crystal	symmetry	method	total magnetic moment per atom [μB/atom]	lab value
rhombohedral CrNaSe₂	#160	HSE03	0.8	CrNaSe2 (R-3m): saturation moment per atom = 0.75 μB (single crystal, in a saturating field, 2 K, SQUID magnetometry)